orthorhombic HfSiO4 [Ima2, no. 46], +1% uniaxial deformation along [100] by PBE => lattice constant a 5.644 Å, lattice constant b 10.03 Å, lattice constant c 10.83 Å, density 2.931 g/cm³, mean distance to the nearest neighbour 1.730 Å, shortest distance from Hf to its first shell of neighbours 1.919 Å [observed: unstrained HfSiO4 (hafnon, I41/amd): density 6.976 g/cm³ (X-ray)]
Al6P2As3Sb [Cm], +1.6% uniaxial strain along [001] by PBE => lattice constant a 6.984 Å, lattice constant b 12.10 Å, lattice constant c 6.756 Å, density 3.318 g/cm³, mean distance to the nearest neighbour 2.456 Å, shortest distance from P to its first shell of neighbours 2.422 Å
hexagonal K5AuPAs [P6_3mc, no. 186] by LDA => lattice constant a 5.530 Å, lattice constant c 18.59 Å, density 3.362 g/cm³, mean distance to the nearest neighbour 2.891 Å
monoclinic HfZr3C2N2 [Cm, no. 8], +0.75% equibiaxial strain in (100) by PBE => lattice constant a 10.85 Å, lattice constant b 3.305 Å, lattice constant c 5.725 Å, density 8.288 g/cm³, mean distance to the nearest neighbour 2.314 Å, shortest distance from Zr to its first shell of neighbours 2.317 Å
orthorhombic Cd4HgS5 [Imm2, no. 44], +1% equibiaxial strain in (001) by PBEsol => lattice constant a 4.171 Å, lattice constant b 20.83 Å, lattice constant c 5.742 Å, density 5.396 g/cm³, mean distance to the nearest neighbour 2.528 Å, shortest distance from S to its first shell of neighbours 2.524 Å [observed: unstrained Cd4HgS5 (phase not stated): density 5.492 g/cm³ (orthorhombic, calculated from X-ray cell)]
tetragonal GaBP2 [P-4m2, no. 115], at 15 gigapascals by PBEsol => lattice constant a 3.342 Å, lattice constant c 4.989 Å, density 4.246 g/cm³, mean distance to the nearest neighbour 2.028 Å, shortest distance from Ga to its first shell of neighbours 2.220 Å, longest distance from Ga to its first shell of neighbours 2.220 Å
Mo6Co7 mu phase by PBEsol => lattice constant a 4.688 Å, lattice constant c 25.13 Å, density 10.30 g/cm³, mean distance to the nearest neighbour 2.446 Å, shortest distance from Mo to its first shell of neighbours 2.487 Å, longest distance from Mo to its first shell of neighbours 2.989 Å [observed: a = 4.761, c = 25.58 Å (D8_5)]
rhombohedral RuCo2NiSi8 [R3m, no. 160], +1.5% equibiaxial strain in (0001) by PBE => lattice constant a 3.865 Å, lattice constant c 38.20 Å, density 5.062 g/cm³, mean distance to the nearest neighbour 2.328 Å, shortest distance from Ru to its first shell of neighbours 2.415 Å, longest distance from Ru to its first shell of neighbours 2.540 Å
W3MoS4Se4 [Pmm2] by rev-vdW-DF2 => lattice constant a 3.234 Å, lattice constant b 12.72 Å, lattice constant c 5.603 Å, density 7.861 g/cm³, mean distance to the nearest neighbour 2.479 Å, shortest distance from S to its first shell of neighbours 2.421 Å
tetragonal Mn3NiN [P-4m2, no. 115] by PBEsol => lattice constant a 3.750 Å, lattice constant c 3.719 Å, density 7.542 g/cm³, mean distance to the nearest neighbour 2.007 Å
rhombohedral CoPt2NiSi2 [R3m, no. 160], at 5 gigapascals by r2SCAN => lattice constant a 3.791 Å, lattice constant c 19.30 Å, density 11.70 g/cm³, mean distance to the nearest neighbour 2.268 Å, shortest distance from Co to its first shell of neighbours 2.214 Å, longest distance from Co to its first shell of neighbours 2.302 Å
monoclinic BaBiO3 [C2/m, no. 12] by r2SCAN => lattice constant a 10.65 Å, lattice constant b 6.156 Å, lattice constant c 6.214 Å, density 7.880 g/cm³, mean distance to the nearest neighbour 2.262 Å, β of the conventional cell 125.3 ° [observed: a = 6.182, b = 6.136, c = 8.663 Å (monoclinic distorted perovskite, ceramic, 300 K, X-ray powder diffraction, on the paper's own axes); BaBiO3 (orthorhombic): density 7.88 g/cm³]
orthorhombic W3MoO12 [Amm2, no. 38], -2% uniaxial deformation along [100] by PBEsol => lattice constant a 5.215 Å, lattice constant b 10.75 Å, lattice constant c 7.910 Å, density 6.287 g/cm³, mean distance to the nearest neighbour 1.821 Å, shortest distance from O to its first shell of neighbours 1.730 Å
cubic KNaO [F-43m, no. 216], at 5 gigapascals by PBE => lattice constant a 5.875 Å, density 2.557 g/cm³, mean distance to the nearest neighbour 2.544 Å, shortest distance from Na to its first shell of neighbours 2.544 Å, longest distance from Na to its first shell of neighbours 2.544 Å, change in volume -10.90 %
FeCr2O5 [Amm2] by PBE+U => lattice constant a 9.884 Å, lattice constant b 3.777 Å, lattice constant c 9.826 Å
rhombohedral InAlB2N4 [R3m, no. 160] by PBE => lattice constant a 2.973 Å, lattice constant c 29.66 Å, density 4.814 g/cm³, mean distance to the nearest neighbour 1.690 Å